According to AM05, ZrN [P63/mmc] (+1% uniaxial strain along [0001], other dimensions held) (remark: doubtful) has a mean Fermi velocity of 4.728 10⁵ m/s.
According to PBEsol, WZ indium phosphide (+0.8% [1-100] uniaxial strain) has a mean transverse strain of -0.218 %.
According to AM05, Ga6AlP3As4 [R3m] has a mean electron effective mass of 0.18 electron masses.
According to r2SCAN, HfZr2TiO8 [No. 3] (shear strain of +2.25% between the [010] and [001] directions) has an energy relative to the unstrained cell of 1.017 meV/atom and a shear stress of 1.071 GPa.
According to PBE+D3(BJ), 1T-nickel ditelluride [No. 164] ((0001) plane strained biaxially by +1%) (remark: without LO-TO splitting) has a highest zone-center phonon frequency of 218 cm⁻¹.
At the r2SCAN level, L12 Pt3Ag [No. 221] shows a lowest optical phonon at the zone centre (negative if imaginary) of 120.9 cm⁻¹.
According to PBEsol, beta-tridymite silica [No. 194] (shear strain of +3% between the [1-100] and [11-20] directions) has a computed smallest direct gap of 5.427 eV. When unstrained SiO2 (P42/mnm) is measured, the optical gap is 8.75 eV (single crystal, 290 K, optical absorption threshold).
According to revPBE, InAlO3 [No. 221] (P = 8 GPa) has a volume of 10.0 Å³ per atom.